Calculated properties

Calculations on NbZn2Al in P4/mmm with r2SCAN yield a heat of formation of -0.33 eV/atom.

With r2SCAN+rVV10, we obtain for CaZnSi in P6₃/mmc a heat of formation of -0.53 eV/atom.

Calculations on ErMnSi in Pnma with r2SCAN yield a heat of formation of -0.68 eV/atom.

With r2SCAN, we obtain for MnGaSn in I4/mmm a heat of formation of -0.08 eV/atom.

With r2SCAN, we obtain for MoMnAs₂ in P2₁/m a maximum magnetic moment on an individual atom of 3.73 Bohr magnetons, a saturation magnetisation μ_0M_s of 0.00 T, a magnitude of the spin polarisation of the Fermi-level density of states of 0.00 % and an energy by which FM order is favored over the best competing order of -86 meV per magnetic atom.

Calculations on NiAsO3 in P1 with r2SCAN yield a G of 49 GPa and a Young's modulus E of 126 GPa.

With r2SCAN, we obtain for InAsTe₃ in Cm an atomic volume of 36.8 Å^3/atom.

With r2SCAN, we obtain for Co4Ni3 in P63/m a heat of formation of 0.01 eV/atom.

With r2SCAN, we obtain for the (110) surface of Sr5Sn2N6 in C2/c a surface formation energy of 0.86 J/m².

Calculations on the (100) CNSF₅ surface in Pnma with r2SCAN+rVV10 yield a surface formation energy of 0.16 J/m².

With r2SCAN, we obtain for CoPd₂ in Immm a bulk modulus K of 174 GPa.

With r2SCAN, we obtain for interstitial H in UPt2Si in Pnma an interstitial hydrogen binding energy of -0.30 eV, a relaxation volume Ω_rel of an interstitial hydrogen atom of 3.3 Å^3 and a change in total magnetic moment of the cell on adding one H atom of 0.05 Bohr magnetons.

With r2SCAN+rVV10, we obtain for La₃Cr₂N₆ in I4/mmm a D_calc of 6.82 g/cc, an energy above the lowest-energy combination of other phases of 109 meV atom⁻¹, an energy of cohesion of 5.71 eV/atom and a Fermi-level density of states of 0.36 per eV per atom.

With r2SCAN+rVV10, we obtain for LaPdGa₆ in P4/mmm a heat of formation of -0.59 eV/atom.

Calculations on the (130) TaB surface in Cmcm with r2SCAN yield a surface formation energy of 3.68 J/m².

Calculations on MgNi₂O₄ in I4₁/amd with r2SCAN+U yield a bulk modulus K of 168 GPa.

Calculations on Ni₄ZnGa₃ in R3 with r2SCAN yield a current spin polarization (I_maj − I_min)/(I_maj + I_min) of 0.00 %, a minimum plasma frequency over all directions of 4.53 eV, a highest Drude plasma frequency along any direction of 4.60 eV, a resistivity–MFP product of 10.2 10⁻¹⁶ Ω m², a ρ × λ (best axis) of 10.1 10⁻¹⁶ Ω m² and a resistivity–mean free path product along the least favorable axis of 10.3 10⁻¹⁶ Ω m².

With r2SCAN, we obtain for In₃GaP₄ in P4̄3m a magnetic moment of 0.00 μ_B/atom.

Calculations on MgCdZn₂S₄ in I4̄2m with r2SCAN yield a calculated bandgap of 2.62 eV.

With r2SCAN, we obtain for the (102) Ta₂NbPt₃ surface in Pmma a work function φ of 4.71 eV.

With r2SCAN, we obtain for the (211) surface of LuCoB4 in Pbam (no spin) a work function φ of 4.22 eV.

Calculations on CrHf15O32 in P1 with r2SCAN (remark: the magnetic order is undecided) yield a magnetic moment of 0.04 μ_B/atom.

In experiments on YSe (Fm-3m), the volume is 23.76 Å³/atom (diffraction). With r2SCAN+rVV10, we obtain for rock-salt YSe in Fm3̄m an atomic volume of 23.6 Å^3/atom.

Calculations on the (011) BaSr₇Mn₂Ti₆O₂₄ surface in Amm2 (on: cation) with r2SCAN+U yield a NH₃ adsorption energy (ΔE_ads) at a cationic metal or metalloid center of -1.08 eV.